Simulation summary

According to r²SCAN, a tungsten-on-hafnium substitution in trigonal Ti2HfCN2 (space group P3m1) (1/4 substitution) (remark: doubtful: it includes the strain energy of another functional's geometry) has a substitution energy of 2.9 eV. At the SevenNet-l3i5 (machine-learned potential) level, tetragonal MgZnO2 (110) (space group P4/mmm) (4.3 Å thick) shows a surface formation energy of 0.7 J/m2. At the MACE-MPA-0 (machine-learned potential) level, an oxygen-on-nitrogen substitution (next to 3 Hf and 3 Nb) in hexagonal Hf3ZrNb4N8 (space group P-6m2) (1/16 substitution) shows a substitution energy of -1.2 eV. At the HSE06 level, monoclinic HfVSe4 (001) (space group P21/c) (11.9 Å thick) shows a calculated bandgap energy of 0.0 eV. At the r²SCAN level, the (0001) surface of BaPb3 (space group R-3m) (14.3 Å film) shows a work function of 3.2 eV. At the r2SCAN+rVV10 level, a sheet of Au2SO4 (space group Fddd) (4 layers) shows an ionization energy of 5.8 eV. According to PBEsol, a tellurium-on-antimony substitution in rhombohedral In2PSb (space group R3m) (1/7 substitution) (remark: doubtful) has an electronic density of states near the Fermi level (within about 0.4 eV) of 0.114 states/eV per atom. At the PBEsol level, orthorhombic Sc2AlN3 (100) (space group Cmc21) (16.0 Å thick) shows an E_vac − E_CBM of 1.8 eV. According to PW91, a neutral scandium-on-bismuth antisite in rhombohedral Sc3BiO6 (space group R3) (40-atom supercell, referenced to the pure elements) (remark: doubtful: it includes the strain energy of another functional's geometry) has a formation enthalpy of -6.3 eV. According to PBE, the (110) surface of LiH (space group Fm-3m) (4.2 Å film) has an E_vac − E_CBM of 1.4 eV. Measurements on InSe (P-6m2) find a band gap of 1.31 eV (4 K, near-band-edge photoluminescence peak). According to HSEsol, ε-InSe (space group P-6m2) has a calculated minimum vertical band gap of 0.957 eV. At the r²SCAN level, a (001) slab of NiSi (~8 Å thick, outermost Si replaced by Ge) shows a work function of 4.6 eV. According to PBEsol, Cr2TaNbO8 (space group Imm2) has a mean Nb–neighbor distance (6 nearest neighbors) of 1.988 Å. At the PBE+D3(BJ) level, a nanosheet of monoclinic TiSn3S7Se (space group Cm) (1L nanosheet) shows an E_vac − E_CBM of 5.9 eV. According to AM05, tetragonal RuNiSi2 (110) (space group P4/mmm) (4.1 Å thick) (remark: doubtful: it includes the strain energy of another functional's geometry) has a surface formation energy of 1.6 J/m2. According to PET-OMAD-S+D3(BJ) (machine-learned potential), monoclinic Cs5AgSeS2 (space group Cm) has an isotropic shear modulus μ (Hill approximation) of 7.03 GPa, a Hill Young's modulus EH of 18.20 GPa, a highest phonon frequency at q = 0 for the cell used in the calculation of 252.5 cm-1, an energy relative to the composition-weighted average of Cs5AgSe3 and Cs5AgS3 in their P31m forms of -2.625 meV per atom, a VRH Poisson's ratio of 0.295 and a longitudinal sound velocity vl (polycrystalline) of 2.285 km/s.